Task: estimate the revTPSS result for Ba3InS4Cl (I4/mcm).
Answer: calculated energy band gap 2.93 eV

Measurements on Eu (bcc, Im-3m) find a Debye temperature of 127 K.
Q: What does rVV10 give for europium (#229)?
A: The v_L is 2.25 km s⁻¹, the S-wave velocity V_S is 1.27 km s⁻¹ and the Debye temperature T_D is 117 K.

In the lab, Na2SrGeS4 (R3c) shows a band gap of 3.8 eV (powder, optical absorption edge).
Q: What does HISS give for Na2SrGeS4 (R3c) (on the r2SCAN structure)?
A: The calculated smallest direct band-gap energy E_g,dir is 4.37 eV.

Q: What does BLYP give for BaNd2CuO5 (P4/mbm) (remark: 4f levels left out)?
A: The calculated smallest direct band-gap energy E_g,dir is 0.96 eV.

When KF (Fm-3m) is measured, the highest zone-centre phonon is 185.8 cm⁻¹.
Q: What does rVV10 give for potassium fluoride (#225) (remark: without LO-TO splitting)?
A: The ω_max(Γ) is 200 cm-1.

In the lab, CuMnO2 (C2/m) shows an ordered moment of 3.03 μB (for Mn, 4 K, neutron powder diffraction).
Q: What does PBE0 give for CuMnO2 (C2/m)?
A: The spin moment at the Mn site is 3.32 μ_B.

Q: What does r2SCAN+D3 give for CdI2-type nickel ditelluride?
A: The v_L is 3.49 km s⁻¹, the S-wave velocity V_S is 1.92 km s⁻¹ and the Debye temperature T_D is 215 K.

Q: What does HSE give for monazite-type europium(III) phosphate?
A: The elastic stiffness c33 is 178 GPa, the elastic stiffness c44 is 58.2 GPa and the elastic stiffness c66 is 55.0 GPa.